DFT results

Compound	Symmetry	System	Theory	Remark	Result	experimental value
AlCo6P4	P-6m2	-	DFT (LDA)	-	volume per atom 10.7 Å^3/atom	-
Nb3MoC2N2	Pmm2, orthorhombic	-	DFT-PBEsol	-	DOS near EF (about ±0.2 eV) 0.461 states/eV per atom; arithmetic mean of the Voigt and Reuss shear moduli 144.5 GPa; E_Hill 373.6 GPa; Voigt-Reuss-Hill Poisson ratio ν_VRH 0.292; vL (polycrystal) 7.701 km/s; transverse acoustic velocity vT in polycrystalline form 4.170 km/s	-
Cd3Zn2Se2Te3	R3m	-1.5% biaxial strain in the (0001) plane	PET-OMat-S (machine-learned potential)	-	ΔE vs. the undeformed cell 3.558 meV/atom; direction-averaged in-plane stress σip (positive for tension) -1.242 GPa	-
WTi2TaC4	R3m, rhombohedral	fixed WTi2VC4 cell	DFT-PBEsol	-	DOS near EF (about ±0.2 eV) 0.314 states/eV per atom	-
In3Al2P5	I-4m2, tetragonal	-	DFT-r2SCAN	-	lattice constant a 4.047 Å; lattice parameter c 28.67 Å; ρ 3.913 g/cm^3; average nearest-neighbor distance 2.464 Å	-
Li2CdSnS3Se	Cm	-	DFT-r2SCAN	-	lowest q = 0 optical phonon frequency ν_opt (minus sign if imaginary) 68.73 cm-1	-
Ga2Al3N3P2	R3m	at 5 GPa	r2SCAN+SOC	-	DOS near EF (about ±0.2 eV) 0.063 states/eV per atom	-
HfIrCu2	P4/mmm	-	DFT-PBEsol	-	electrical resistivity at 300 K 25.8 μΩ cm	-
CrPt2Ni2	C2/m, monoclinic	-	DFT-PBEsol	not the ground state	vL (polycrystal) 5.176 km/s; transverse acoustic velocity vT in polycrystalline form 2.774 km/s; Debye temperature derived from elastic moduli 397.8 K	-
CdHgZn2Se4	P-42m, tetragonal	-	DFT-HSE06	-	calculated band gap Eg 1.28 eV	-
Cr2In	I4/mmm	-	PBEsol+DMFT	-	maximum PM-phase persistent d-shell moment 0.387 Bohr magnetons; largest equal-time local magnetic moment of any d shell 2.048 Bohr magnetons; quasiparticle mass renormalization 1.457	-
SnGe2Si5	P-42m	+2% uniaxial strain along [001]	PBEsol on HSE06 bands + spin-orbit coupling	doubtful	isotropically averaged electron mobility μe at 300 K 3833 cm2/V·s; μe along the stress axis at 300 K 3124 cm2/V·s; electron mobility μe at 300 K averaged over directions normal to the stress axis 4188 cm2/V·s	-
scandium vanadate	P2/c, monoclinic	-2.4% [010] uniaxial strain	r2SCAN+D3(BJ)-ATM	-	volume per atom 10.0 Å^3/atom	unstrained ScVO4 (I41/amd): volume 11.79 Å³/atom (296 K, diffraction)
Ta3W2Nb	P4/mmm, tetragonal	-	rev-vdW-DF2	without LO-TO splitting	maximum zone-center phonon frequency (no LO-TO splitting) 210 cm-1	-
YZrCu2Al2	P-6m2, hexagonal	-	DFT (LDA)	-	heat of formation -0.44 eV/atom	-
AuGeSb	P3m1, trigonal	-	PET-OMat-S (machine-learned potential)	doubtful: it relaxed to a cell whose proportions differ from the given one's by over 8%	heat of formation 0.05 eV/atom	-
MoPt3Al2	P4/mmm, tetragonal	-	DFT (LDA)	-	heat of formation -0.74 eV/atom	-
InGa3AlSb5	R3m, rhombohedral	-	r2SCAN+D3(BJ)	-	volume per atom 29.7 Å^3/atom	-
Pd2InHf	P4/mmm, tetragonal	-	DFT-PBEsol	-	lowest q = 0 optical phonon frequency ν_opt (minus sign if imaginary) 88.30 cm-1	-
PtAu2	P-3m1, trigonal	-	LDA (VWN)+SOC	-	DOS near EF (about ±0.2 eV) 0.446 states/eV per atom; average vF 7.250 10⁵ m/s	-
TlCdRhBr6	P312	-	DFT-PBEsol	-	C13 13.88 GPa; C33 18.09 GPa; C44 8.44 GPa; Voigt-Reuss-Hill Poisson ratio ν_VRH 0.338; vL (polycrystal) 2.339 km/s; transverse acoustic velocity vT in polycrystalline form 1.157 km/s	-
Ge3SnTe4	R-3m, rhombohedral	-	DFT-PBEsol	-	heat of formation -0.14 eV/atom	-
Ba2Ag3P	Pmm2, orthorhombic	-	DFT-PBEsol	-	heat of formation -0.45 eV/atom	-
K2GaYO4	P2/m, monoclinic	-	DFT-PBEsol	without LO-TO splitting	maximum zone-center phonon frequency (no LO-TO splitting) 538 cm-1	-
WRu2Ir	Ama2, orthorhombic	-	DFT-HSE06	-	volume per atom 13.9 Å^3/atom	-
Hf2LiGa	Fm-3m	-	DFT-r2SCAN	-	electrical resistivity at 300 K 27.6 μΩ cm	-
ZrNi6Si4	P-6m2, hexagonal	-	MACE-MPA-0 (machine-learned potential)	-	heat of formation -0.67 eV/atom	-
ZnInGa3	Cm, monoclinic	-	DFT-r2SCAN	-	bulk modulus B0 57 GPa	-
KNa2SbSe3S	Cm, monoclinic	-	PET-MAD-S 1.6 (machine-learned potential)	-	bulk modulus B0 15 GPa	-
InGaSb2	P4/nmm, tetragonal	-	LDA (VWN)	-	DOS near EF (about ±0.4 eV) 0.401 states/eV per atom	-
Mg2Zn3Se3Te2	R3m, rhombohedral	-	DFT-r2SCAN	-	directional harmonic mean hole mass ⟨1/mh*⟩⁻¹ 0.389 m₀	-
Zr2STe3	Cm, monoclinic	-	HSE06+D3(BJ)	-	calculated band gap Eg 0.00 eV	-